First-principles data

[DFT (r2SCAN)] orthorhombic iron nickel phosphide (FeNiP) in Pnma, No. 62: largest atomic moment = 2.41 μB, magnetisation = 0.00 T, size of the spin polarisation at Fermi level = 0.0 %, lead of parallel spins over the best other order = -130 meV per magnetic atom
[r2SCAN+U] NaCrCl3 in C2221: largest atomic moment = 3.46 μB, magnetisation = 0.00 T, lead of parallel spins over the best other order = -45 meV per magnetic atom
[r2SCAN+rVV10] Cs2AgHgCl6 in I4/mmm: largest atomic moment = 0.28 μB, magnetisation = 0.00 T
[r2SCAN+rVV10] monoclinic silver chromium sulfide (Ag4Cr5S10) in C2/m, No. 12: largest atomic moment = 2.78 μB, magnetisation = 0.50 T, lead of parallel spins over the best other order = 4 meV per magnetic atom
[DFT (PBE)] Eu2MgWO6 in P21/c: largest atomic moment = 6.51 μB, magnetisation = 0.00 T, lead of parallel spins over the best other order = -4 meV per magnetic atom
[r2SCAN+U] MnPd2F6 in P-31m: largest atomic moment = 4.16 μB, magnetisation = 0.10 T, lead of parallel spins over the best other order = -103 meV per magnetic atom
[r2SCAN+U+rVV10] monoclinic Br4 Fe2 O1 in C2/m, No. 12: largest atomic moment = 3.47 μB, magnetisation = 0.00 T, lead of parallel spins over the best other order = -225 meV per magnetic atom
[DFT (r2SCAN)] hexagonal potassium technetium arsenide (K6TcAs4) in P6_3mc, No. 186: largest atomic moment = 0.63 μB, magnetisation = 0.03 T, size of the spin polarisation at Fermi level = 100 %, lead of parallel spins over the best other order = 11 meV per magnetic atom
[r2SCAN+U] BaNiO2 in I-42d: largest atomic moment = 1.61 μB, magnetisation = 0.00 T, lead of parallel spins over the best other order = -13 meV per magnetic atom
[DFT (r2SCAN)] orthorhombic lithium gadolinium oxide (LiGdO2) in Cmc2_1, No. 36: largest atomic moment = 6.87 μB, magnetisation = 0.00 T, lead of parallel spins over the best other order = -3 meV per magnetic atom
[r2SCAN+rVV10] Cs2CrS2 in Ibam: largest atomic moment = 3.17 μB, magnetisation = 0.00 T, lead of parallel spins over the best other order = -135 meV per magnetic atom
[r2SCAN+U] monoclinic vanadium oxide (V3O5) in P2/c, No. 13: largest atomic moment = 1.53 μB, magnetisation = 0.71 T, lead of parallel spins over the best other order = 9 meV per magnetic atom; vs experimental value: ordered moment 1.28 μB (for V, the largest among four V sites, at 1.5 K, by neutron diffraction, on a powder)
[DFT (r2SCAN)] orthorhombic sodium silver fluoride (Na5Ag2F8) in Immm, No. 71 (remark: the magnetic order is undecided): largest atomic moment = 0.41 μB, magnetisation = 0.06 T, size of the spin polarisation at Fermi level = 65 %
[DFT (r2SCAN)] trigonal C1 Cl2 Yb2 in P-3m1, No. 164: largest atomic moment = 0.64 μB, magnetisation = 0.00 T, size of the spin polarisation at Fermi level = 0.0 %
[DFT (r2SCAN)] orthorhombic chromium manganese zinc boride (Cr3MnZnB5) in Cmcm, No. 63: largest atomic moment = 2.79 μB, magnetisation = 0.20 T, size of the spin polarisation at Fermi level = 15 %, lead of parallel spins over the best other order = -9 meV per magnetic atom
[DFT (r2SCAN)] tetragonal ytterbium uranium oxide (YbUO4) in P4/mbm, No. 127: largest atomic moment = 0.81 μB, magnetisation = 0.00 T, size of the spin polarisation at Fermi level = 100 %
[r2SCAN+U+rVV10] trigonal sodium manganese fluoride (Na2MnF6) in P-31m, No. 162 (remark: the magnetic order is undecided): largest atomic moment = 2.50 μB, magnetisation = 0.32 T, lead of parallel spins over the best other order = 0.0 meV per magnetic atom
[DFT (r2SCAN)] trigonal Li3RuCu3 intermetallic in P-3, No. 147 (remark: the magnetic order is undecided): largest atomic moment = 0.43 μB, magnetisation = 0.00 T, size of the spin polarisation at Fermi level = 0.0 %, lead of parallel spins over the best other order = -1 meV per magnetic atom
[r2SCAN+rVV10] triclinic Al4 Fe1 O20 P5 in P-1, No. 2: largest atomic moment = 3.77 μB, magnetisation = 0.00 T, lead of parallel spins over the best other order = -16 meV per magnetic atom
[DFT (r2SCAN)] Mn3CoC in Pm-3m: largest atomic moment = 2.85 μB, magnetisation = 2.19 T, size of the spin polarisation at Fermi level = 30 %, lead of parallel spins over the best other order = 13 meV per magnetic atom
[r2SCAN+U+rVV10] trigonal sodium manganese titanium iodide (NaMnTiI6) in P312, No. 149 (remark: the magnetic order is undecided): largest atomic moment = 4.61 μB, magnetisation = 0.22 T, lead of parallel spins over the best other order = 0.0 meV per magnetic atom
[DFT (PBE)] orthorhombic potassium chromium sulfide (K2CrS2) in Immm, No. 71: largest atomic moment = 3.23 μB, magnetisation = 0.00 T, lead of parallel spins over the best other order = -11 meV per magnetic atom
[r2SCAN+U] tetragonal F2 Li2 Ni3 O3 in I4/mmm, No. 139: largest atomic moment = 1.66 μB, magnetisation = 0.00 T, lead of parallel spins over the best other order = -92 meV per magnetic atom
[DFT (r2SCAN)] tetragonal strontium ruthenium oxide (SrRu4O8) in I4/m, No. 87: largest atomic moment = 0.20 μB, magnetisation = 0.11 T, size of the spin polarisation at Fermi level = 7 %, lead of parallel spins over the best other order = 4 meV per magnetic atom